compound, symmetry, case, theory, remark, result, expt.
NaCaI3, No. 62, -, revPBE, -, effective mass of electrons 0.93 m_e, -
AlBNP, P-6m2, -, LDA, -, effective mass of electrons 0.19 m_e, -
Sr2TiTaO6, No. 123, +1.5% uniaxial strain parallel to [100], MACE-MPA-0 (machine-learned potential), -, "E_strained − E_unstrained 2.455 meV atom⁻¹; uniaxial stress (+ tensile, − compressive) 3.967 GPa", -
SnPtS4, No. 10, -, LDA, -, orientationally averaged effective hole mass (harmonic average) 0.460 m_e, -
L10 AuCu, -, P = 1.5 GPa, PBE, -, relative change in volume ΔV/V_0 -1.042 %, -
In2AlP3, No. 156, -1% isotropic strain within the (11-20) plane, GFN1-xTB (tight binding), -, average volume per atom 24.3 Å³/atom, -
HfZrAs2P2, No. 6, -2.4% uniaxial strain parallel to [100], PBE, -, length of lattice vector a 6.517 Å; lattice parameter b 3.638 Å; c 8.970 Å; theoretical density 7.520 g cm⁻³; mean NN distance 2.640 Å; d_min(As–first shell) 2.562 Å, -
hexagonal BaCl2, -, -0.5% uniaxial strain parallel to [11-20], SevenNet-l3i5+D3(BJ) (machine-learned potential), -, average volume per atom 29.2 Å³/atom, unstrained BaCl2 (Fm-3m): volume 32.95 Å³/atom (diffraction)
YAlN2, No. 156, -, revPBE, without LO-TO splitting, ω_max(Γ) 689 cm-1, -
HgZnGaBi2, P2/m, -, revTPSS, -, DOS near E_F (about ±0.2 eV) 0.439 states/eV per atom, -
Cs2TlBiCl6, No. 225, -, HSE06@PBE, -, calculated minimum direct energy gap 2.403 eV, -
rock-salt PbTe, Fm-3m, -, MACE-MPA-0 (machine-learned potential), without LO-TO splitting, ω_max(Γ) 33 cm-1, "highest zone-centre phonon 25.81 cm⁻¹ (rocksalt, single crystal, 100 K, inelastic neutron scattering)"
LaBiAl2O6, R32, at 7.5 GPa, PBE, -, calculated E_gap 2.65 eV, -
HfN, No. 194, -3% isotropic strain within the (0001) plane, PBEsol, -, average volume per atom 11.0 Å³/atom, unstrained HfN (Fm-3m): volume 11.53 Å³/atom (diffraction)
Ba3ZrTi2O9, No. 99, -, rVV10, -, calculated E_gap 1.86 eV, -
Ba2RuVO6, No. 123, +2% uniaxial strain parallel to [110], PBE, -, calculated E_gap 0.00 eV, -
Ge5C3, No. 6, P = 3 GPa, r2SCAN, -, length of lattice vector a 5.032 Å; lattice parameter b 2.769 Å; c 8.500 Å; theoretical density 6.130 g cm⁻³; mean NN distance 1.929 Å; mean distance between the Ge site and its first-shell neighbors 2.459 Å, -
NiPS3, -, "sheet, +3% biaxial strain in its plane", LDA, doubtful; without LO-TO splitting, ω_max(Γ) 499 cm-1, -
Ce2Ni2In, No. 127, -, PBE, -, calculated E_gap 0.00 eV, -
BaNiS2, No. 129, -2% uniaxial strain parallel to [110], PBEsol, doubtful, DOS near E_F (about ±0.2 eV) 0.484 states/eV per atom, -
K2Zn3N2Te, No. 191, P = 1.5 GPa, LDA, -, average volume per atom 22.8 Å³/atom, -
LaScAl2O6, No. 164, -, MACE-MPA-0+D3(BJ) (machine-learned potential), without LO-TO splitting, ω_max(Γ) 799 cm-1, -
ordered Mg0.5Zn0.5S, No. 115, -, HSE06@PBE, -, calculated E_gap 3.79 eV, -
ordered Ge0.3Si0.7, No. 8, applied [001]–[010] shear of +3%, Tersoff (force field), -, E_strained − E_unstrained 2.814 meV atom⁻¹; shear stress component 1.445 GPa, -